Calculated properties

Crystal  Symmetry  Case  Functional  Result  observed
ordered Cd0.5Hg0.5Te  P3m1, trigonal  (11-20)-oriented surface, 6.9 Å film  DFT-PBE  computed energy band gap 1.5 eV  -
rock-salt ScP  Fm-3m, cubic  Hf_Sc, 1 in 16  SevenNet-0 (machine-learned potential)  ΔE_sub 0.3 eV  -
AuSe  C2/m  -  DFT-PBEsol  average DOS within approximately ±0.2 eV of the Fermi level 0.177 states/eV per atom; Fermi-surface average of vF 5.264 10⁵ m/s  -
TiPtNiAl3  Amm2, orthorhombic  (010)-oriented surface, 7.8 Å film  DFT-PBEsol  average DOS within approximately ±0.2 eV of the Fermi level 0.616 states/eV per atom  -
ordered Ga0.5Al1.5BN3  Cm, monoclinic  neutral V_Al (site 2 of 3), 36-atom cell  DFT (r2SCAN)  computed max. energy gap near EF 2.077 eV; computed energy gap between occupied and unoccupied states 0.298 eV  -
CoPt2Ni  Pmmm, orthorhombic  (110)-oriented surface, 4.3 Å film  PW91  computed energy band gap 0.0 eV  -
KSn2AsBr2  P-6m2, hexagonal  (11-20)-oriented surface, 8.3 Å film  hybrid DFT (HSE06)  E_vac − E_CBM 3.4 eV  -
zinc-blende Si0.5Ge0.5  -  (110)-oriented surface, 9.9 Å film, hydrogen-capped  hybrid DFT (HSE06)  computed direct band gap 1.822 eV  -
ZnGeN2  P3m1, trigonal  -  DFT-PBEsol  cell volume per atom 12 Å³ per atom  ZnGeN2 (Pna21): volume 11.40 Å³/atom (diffraction)
ZrWC2  P-6m2  -  DFT-PBEsol  cell volume per atom 12 Å³ per atom  -
ε-InSe  P-6m2, hexagonal  nanosheet, 1 layer  PBE+D3(BJ)  enthalpy of formation -0.4 eV per atom  -
ordered Mg0.5Cd0.5Cl2  C2/m, monoclinic  -  PET-OMAD-S+D3(BJ) (machine-learned potential)  enthalpy of formation -1.6 eV per atom  -